Measurements on DyVO4 (I41/amd) find a bulk modulus of 140 GPa (from the elastic constants).
Q: What does PBE give for DyVO4 (space group I41/amd)?
A: The incompressibility is 129 GPa.

Q: What does PBE give for Zr2Ga (space group I4/mcm)?
A: The incompressibility is 108 GPa.

Q: What does r²SCAN give for Li2TlFeO4 (space group I-42m)?
A: The incompressibility is 75 GPa.

Q: What does r²SCAN give for NbCoSi (space group Pnma)?
A: The incompressibility is 235 GPa.

Task: estimate the r2SCAN+U result for Al3VO6 (space group C2).
Answer: incompressibility 246 GPa

Q: What does r²SCAN give for NbCoGe (space group Pnma)?
A: The incompressibility is 217 GPa.

Measurements on LaFeO3 (Pnma) find a bulk modulus of 170 GPa (powder, 290 K, high-pressure neutron diffraction to 5.5 GPa).
Q: What does r²SCAN give for lanthanum orthoferrite (LaFeO3)?
A: The incompressibility is 175 GPa.

Task: estimate the r2SCAN+rVV10 result for TaReO6 (space group C2/m).
Answer: incompressibility 42 GPa